First-principles data

When RbMnBi in P4/nmm is calculated with hybrid DFT (HSE06), the computed band-gap energy is 1.08 eV.
We ran r2SCAN+rVV10 on CsAu₂P in I4₁/amd and found that its computed band-gap energy is 1.35 eV.
When Sc₃CNCl₂ in P2/m is calculated with r2SCAN+rVV10, the computed band-gap energy is 0.30 eV.
When Hf₃As₄P₂S₆ in C2/m is calculated with hybrid DFT (HSE06), the computed band-gap energy is 0.40 eV.
When Cs₃P₇ in R32 is calculated with hybrid DFT (HSE06), the computed band-gap energy is 2.32 eV.
When cubic RbCdCl₃ in Pm-3m is calculated with DFT (r2SCAN), the computed band-gap energy is 2.54 eV.
We ran hybrid DFT (HSE06) on ordered CsI₀.₇₅Cl₀.₂₅ in Pmmm and found that its computed band-gap energy is 4.82 eV.
When CsLiSc2S4 in R-3m is calculated with hybrid DFT (HSE06), the computed band-gap energy is 2.50 eV.
When ReAlGe in I4mm is calculated with hybrid DFT (HSE06), the computed band-gap energy is 0.59 eV.
We ran DFT (r2SCAN) on LiZnVO₄ in Imma and found that its computed band-gap energy is 3.01 eV.
When CuAlP₂Se₆ in P-31c is calculated with r2SCAN+rVV10, the computed band-gap energy is 1.10 eV.
We ran HSEsol on HgAl₂Te₄ in I-42m and found that its computed band-gap energy is 1.86 eV.
We ran hybrid DFT (HSE06) on K₂Ag(CN)₂ in I4/mmm and found that its computed band-gap energy is 0.00 eV.
We ran hybrid DFT (HSE06) on NaCl₃ in Pnma and found that its computed band-gap energy is 3.96 eV.
We ran hybrid DFT (HSE06) on MgIn₂Se₄ in P-42m and found that its computed band-gap energy is 2.06 eV.
When InTaS₂ in P3m1 is calculated with r2SCAN+rVV10, the computed band-gap energy is 0.00 eV.
We ran hybrid DFT (HSE06) on YCuMgSeS₂ in Cmcm and found that its computed band-gap energy is 1.99 eV.
We ran DFT-PBE on CsI in Cmcm and found that its computed band-gap energy is 3.71 eV. Experiment gives CsI (Pm-3m) a band gap of 6.1 eV (300 K, Tl-activated scintillator).
When KInSn₂ in I-42d is calculated with hybrid DFT (HSE06), the computed band-gap energy is 0.53 eV.
When AgFe(CO₃)₂ in R-3 is calculated with r2SCANh, the computed band-gap energy is 2.22 eV.
When Na₃ScI₂Br₄ in P2₁/c is calculated with hybrid DFT (HSE06), the computed band-gap energy is 3.99 eV.
When ordered Zr₀.₅Ti₀.₅O₂ in P2/c is calculated with hybrid DFT (HSE06), the computed band-gap energy is 4.80 eV. Experimentally, Zr0.5Ti0.5O2 (alloy, Pbcn) has a band gap of 3.65 eV (diffuse reflectance at room temperature).
When NiMnS₂ in Pmc2₁ is calculated with hybrid DFT (HSE06), the computed band-gap energy is 0.11 eV.
When SrAl₂Se₄ in I-4 is calculated with hybrid DFT (HSE06), the computed band-gap energy is 3.95 eV.
We ran DFT (r2SCAN) on Ti7Ga5 in P4/mmm and found that its computed band-gap energy is 0.00 eV.
When KNi₂SnAs in P3m1 is calculated with DFT (r2SCAN), the computed band-gap energy is 0.00 eV.
When LiCuSe in P4/nmm is calculated with r2SCANh, the computed band-gap energy is 1.82 eV.
We ran DFT (r2SCAN) on CsK₂As₇ in P2₁ and found that its computed band-gap energy is 1.90 eV.
We ran r2SCAN+U on FrFeSn₂O₆ in P2/m and found that its computed band-gap energy is 2.71 eV.
When Cs₂LiLuF₆ in Fm-3m is calculated with hybrid DFT (HSE06), the computed band-gap energy is 9.41 eV.
We ran DFT-PBE on Ba2Pt2Ge in Fdd2 and found that its computed band-gap energy is 0.00 eV.
When AlB2-type TiB₂ in P6/mmm is calculated with DFT-PBE, the computed band-gap energy is 0.00 eV. Experiment gives TiB2 (P6/mmm) a band gap of 0 eV (a metal, no gap).